First-principles data

| compound | space group | theory | V/N [Å3/atom] | experiment |
|---|---|---|---|---|
| Cd2Ba2P2O | I4/mmm, No. 139 | HSE06 | 24.5 | - |
| RbHS | P2_1/m, No. 11 | HSEsol | 25.6 | - |
| rock-salt GaAs | Fm-3m | PET-OMAD-S (machine-learned potential) | 18.7 | GaAs (F-43m): volume = 22.59 Å³/atom (diffraction) |
| C11b PdTi2 | - | EAM (force field) | 17.2 | volume = 16.00 Å³/atom (diffraction) |